| Formula | Space group | Case | Theory | Remark | Result | measured |
|---|---|---|---|---|---|---|
| InGaSb₂ | - | (112̄0) thin film, approximately 9 Å thick | revTPSS | - | CBM depth below vacuum 3.8 eV | - |
| rhombohedral perovskite lanthanum aluminium oxide | - | - | LDA | - | volume 11 Å^3/atom | volume = 11.05 Å³/atom (diffraction) |
| WNbO₄ | Cmmm, orthorhombic | - | PBEsol | - | unit cell dimension a 6.988 angstrom; cell length b 7.040 angstrom; lattice parameter c 2.765 angstrom; density 8.321 g/cm^3; mean distance to the closest neighbouring atom 1.992 angstrom; shortest interatomic distance d_min 1.955 angstrom | - |
| InGaAlAs₃ | Pmm2, orthorhombic | Zn atom occupying an In lattice site, 1/4 substitution | PBEsol | - | theoretical largest gap near EF 0.487 eV; theoretical gap between the highest occupied and lowest unoccupied levels 0.000 eV | - |
| chalcopyrite CuInS2 | I-42d | (110) surface, 9.9 Å film | PBE | - | valence band maximum below the vacuum level 5.1 eV | CuInS2 (I-42d): ionisation energy = 5.05 eV |
| MgCuO₂ | I4₁/amd, tetragonal | (001) surface plane, 4.5 Å thick | LDA | - | mean distance to the closest neighbouring atom 2.000 angstrom; slab thickness between the outermost nuclei 2.438 angstrom; shortest interatomic distance d_min 2.000 angstrom | - |
| Nb₂AsP | Imm2, orthorhombic | (010) surface plane, 6.8 Å thick | PBE | - | near-Fermi-level density of states (DOS, window half-width ≈ 0.2 eV) 0.636 states/eV per atom | - |
| HfVS₄ | P2/m, monoclinic | - | PBE+D3(BJ) | - | unit cell dimension a 5.584 angstrom; cell length b 3.407 angstrom; lattice parameter c 5.920 angstrom; density 5.274 g/cm^3; mean distance to the closest neighbouring atom 2.411 angstrom; average bond length from Hf to its 6 closest atoms 2.504 angstrom | - |
| CoCuGeSi | Pmn21 | (010) surface, 5.6 Å film | SevenNet-0 (machine-learned potential) | - | E_surf 1.2 J/m^2 | - |
| Ni₃Sn₂Sb₂ | C2/m, monoclinic | (110) surface plane, 11.3 Å thick | vdW-DF-cx | - | work function φ 4.3 eV | - |
| PtTe2 | P-3m1 | neutral Pt vacancy, 27-atom cell, Te-rich | rev-vdW-DF2 | doubtful: it includes the strain energy of another functional's geometry | energy of formation 0.6 eV | - |
| beta-Cu2HgI4 | I-42m | (101) surface, 16.7 Å film | PET-OMat-S+D3(BJ) (machine-learned potential) | - | E_surf 0.3 J/m^2 | - |
| KRbAu₂ | Fm3̄m, cubic | neutral Rb-on-K antisite defect, 32 atoms per supercell | r2SCAN | - | mean outward relaxation of the nearest neighbours around the defect 0.055 angstrom; greatest distance moved by any host atom 0.055 angstrom | - |
| 1T-hafnium(IV) sulfide | - | two-dimensional crystal, 1 layer thick | LDA | - | cleavage energy Ecl 0.2 J/m^2 | - |
| palladium | - | - | PBE | - | compression modulus 170 GPa | bulk modulus = 180 GPa (fcc) |
| graphite (carbon) | P6₃/mmc, hexagonal | two-dimensional crystal, 1 layer thick | LDA | - | cleavage energy Ecl 0.1 J/m^2 | - |